DFT results

## pyrite-type SnO2 (Pa-3)
GGA-PBEsol results
atomic volume: 11.2 A^3/atom
measured: SnO2 (P42/mnm): volume = 11.92 Å³/atom (diffraction)

## ordered In0.5Al0.5Sb (P-4m2), under 2 GPa
LAK results
atomic volume: 32.6 A^3/atom

## In2Al2SbAs3 (Cm)
HSE results
atomic volume: 27.0 A^3/atom

## LiZrNO (P-6m2)
GGA-PBEsol results
atomic volume: 12.0 A^3/atom

## zinc silicon nitride (R3m)
PET-MAD-S 1.6 (machine-learned potential) results
atomic volume: 10.4 A^3/atom

## ZrTi2Ru3 (P4/mmm)
PET-MAD-S 1.6 (machine-learned potential) results
atomic volume: 15.6 A^3/atom

## Hf4RuCo (I422)
r2SCAN+rVV10 results
atomic volume: 18.6 A^3/atom

## Ga3PNSb (Cm)
HSE results
atomic volume: 19.5 A^3/atom

## LuAgSeTe (R-3m)
PBE0+SOC results
atomic volume: 26.5 A^3/atom

## LaYRu2Co2B4 (C222), uniaxial strain ∥ [100]: +1.5%
r²SCAN results
atomic volume: 14.0 A^3/atom

## palladium silicide (Immm)
HSE results
atomic volume: 13.9 A^3/atom
measured: Pd2Si (P-62m): volume = 13.94 Å³/atom (diffraction)

## ScAu2Sn (P4/mmm)
OFR2 results
atomic volume: 19.2 A^3/atom

## Ca3Al2Se6 (R3)
GGA-PBEsol results
atomic volume: 27.7 A^3/atom

## Pd3Ge2 (P-3m1)
optB88-vdW results
atomic volume: 17.0 A^3/atom

## ZrPt2In (Pmmm)
r²SCAN results
atomic volume: 18.5 A^3/atom

## chalcopyrite lithium aluminum telluride
MS-B86bl results
atomic volume: 31.1 A^3/atom

## BaCoRhGe2 (I-4m2)
r²SCAN results
atomic volume: 20.6 A^3/atom

## MgZn5O6 (P3m1)
PET-OMat-S (machine-learned potential) results
atomic volume: 12.4 A^3/atom

## In2Ga2AsSbP2 (Pm), under 2 GPa
PET-OMAD-S (machine-learned potential) results
atomic volume: 24.5 A^3/atom

## Ba2Pd3 (Immm)
HISS results
atomic volume: 25.8 A^3/atom

## B31 nickel monosilicide
GGA-PBEsol results
atomic volume: 11.8 A^3/atom
measured: volume = 12.10 Å³/atom (diffraction)

## InAl2N3 (Imm2)
r²SCAN results
atomic volume: 11.9 A^3/atom

## RbZnP (P4/nmm)
GGA-PBEsol results
atomic volume: 23.5 A^3/atom

## W3Ta2C5 (P-6m2)
GGA-PBEsol results
atomic volume: 10.7 A^3/atom